Relaxed structures from a DFT study of AlP (F-43m) with C on 6.25% of the P sites (1.5×10²¹ cm⁻³); periodic array of neutral dopants, at the undoped r2SCAN lattice

They can include metastable forms, forms that only their symmetry keeps from distorting, and reference structures, such as a clean host or a free molecule. Many lattices were held, and may come from another functional.

A doped cell (Al16CP15), relaxed in r2SCAN on the undoped crystal's lattice:
{"group": "I-43m", "cell": {"a": 10.957}, "sites": [["Al", "8c", 0.1062, 0.1062, 0.8938], ["Al", "24g", 0.1258, 0.3727, 0.6273], ["C", "2a", 0, 0, 0], ["P", "6b", 0, 0, 0.5], ["P", "24g", 0.0015, 0.2456, 0.7544]]}
